Compound; Space group; Theory; Remark; Result; lab value
Al2Y2SrO7 (001) surface; I4/mmm, no. 139; band alignment in G0W0 (on r²SCAN's bands); from the mean of two faces 2.1 eV apart; "ionisation energy by G0W0 at the most stable face 6.64 eV; electron affinity by G0W0 at the most stable face 0.31 eV"; -
vulcanite CuTe; Pmmn, no. 59; r²SCAN+D4; -; volume 22.8 Å³ per atom; volume 21.37 Å³/atom (diffraction)
HfNiLa2O6; P21/c, no. 14; r²SCAN+U; -; computed band gap 4.30 eV; -
ZnMg3Te4 (010) surface; Pmn21, no. 31; r²SCAN+rVV10; -; "semilocal electron affinity 3.33 eV; semilocal ionisation energy 6.05 eV"; -
BaAgScTe3; Cmcm; DFT-r2SCAN; -; net magnetic moment 0.00 μB per atom; -
WBi4Sr4O13; P4/m, no. 83; a learned potential, on a structure that the potential relaxed and DFT didn't; -; "volume by a learned potential, on a structure that it relaxed and DFT didn't 20.00 Å³ per atom; formation energy by a learned potential, on a structure that it relaxed and DFT didn't -2.122 eV per atom; energy above rivals by a learned potential, on a structure that it relaxed and DFT didn't 122 meV per atom"; -
PbO2; Pa-3, no. 205; DFT-r2SCAN; -; bulk modulus 86 GPa; PbO2 (rutile type, P42/mnm): bulk modulus 175 GPa
BaBe(PO4)F; P21/c; DFT-r2SCAN; -; net magnetic moment 0.00 μB per atom; -